Computed values

compound; symmetry; case; method; remark; energy of formation [eV per atom]; expt.
Zr3Nb2C4; C2/m; -; DFT-PBEsol; -; -0.83; -
Ni5CuAg2Ru4; Cm, monoclinic; Cm order with 44% unlike pairs; PET-OMat-S (machine-learned potential); -; 0.40; -
UCsF6; R-3, rhombohedral; -; SevenNet-0 (machine-learned potential); -; -3.44; formation enthalpy = -2739 kJ/mol (298.15 K, solution calorimetry)
SnHgSe; R3m, rhombohedral; -; RPA@r2SCAN; doubtful: it includes the strain energy of another functional's geometry; -0.14; -
Sn2Al4NiY; R-3m, rhombohedral; -; DFT-PBEsol; -; -0.36; -
Sc2GeCl2; R-3m, rhombohedral; -; vdW-DF3-opt2; -; -1.69; -
Cd2Sn2HgTe5; P-1; P-1 order with 56% unlike pairs; PET-OMAD-S (machine-learned potential); -; -0.25; -
MgCaSb; I4/mmm, tetragonal; -; r2SCAN+rVV10; doubtful: it includes the strain energy of another functional's geometry; -0.86; -
AlGaInP3; P3m1, trigonal; -; WC; doubtful: it includes the strain energy of another functional's geometry; -0.37; -
MoTa2W5; Pm; -; r2SCAN+SOC; doubtful: it includes the strain energy of another functional's geometry; -0.08; -
CaB2S4; I4/m; -; DFT-r2SCAN; -; -1.01; -
CdI2-type PtSe2; -; -; PET-OMAD-S (machine-learned potential); -; -0.41; -
Pu2Pt2Pb; P4/mbm; -; PET-OMat-S (machine-learned potential); -; -0.77; -
IrNbSi; F-43m, cubic; -; r2SCAN+SOC; doubtful: it includes the strain energy of another functional's geometry; -0.85; -
InRuGa; Cmcm; -; DFT-r2SCAN; -; -0.09; -
Al3Rh2; P-3m1, trigonal; -; DFT-HSE06; doubtful: it includes the strain energy of another functional's geometry; -1.02; -
Au2ScO4; I41/a, tetragonal; -; DFT-r2SCAN; -; -1.37; -
Sn3TiSSe7; Pm, monoclinic; -; rev-vdW-DF2; -; -0.53; -
Pd6CoAl2; Fmmm; -; r2SCAN+rVV10; doubtful: it includes the strain energy of another functional's geometry; -0.53; -
Hf4InGaN2; P-6m2; -; DFT-r2SCAN; -; -1.23; -
Nb2Mg4O9; P3, trigonal; -; MACE-MPA-0 (machine-learned potential); -; -2.75; Nb2Mg4O9 (P-3c1): formation enthalpy = -4424 kJ/mol (powder, DSC heat of reaction of MgO with Nb2O5)
antiperovskite CuCo3N; -; -; DFT-PBEsol; -; -0.04; -
In4SnTe7; P-3m1, trigonal; -; DFT (LDA); doubtful: it includes the strain energy of another functional's geometry; -0.23; -
RhSrBaGe; R3m, rhombohedral; -; DFT (LDA); doubtful: it includes the strain energy of another functional's geometry; -0.51; -
Al2Ni3PdTa2; P3m1, trigonal; -; DFT-PBEsol; -; -0.47; -
AgH4WNTe4; I-4; -; rev-vdW-DF2; -; -0.07; -
Pb2KRbSb2; P3m1, trigonal; -; DFT-r2SCAN; -; -0.44; -
CuPdAsO; P4/nmm, tetragonal; -; DFT (LDA); doubtful: it includes the strain energy of another functional's geometry; -0.30; -
ZrPd6Bi; P4/mmm; -; DFT-r2SCAN; -; -0.53; -
Rb3TaTe4; I-43m; -; DFT-HSE06; -; -0.90; -
Sn2AsP; Amm2, orthorhombic; -; BEEF-vdW; doubtful: it includes the strain energy of another functional's geometry; 0.00; -
ZnCd2Mg2Te5; Imm2, orthorhombic; -; DFT-r2SCAN; -; -0.75; -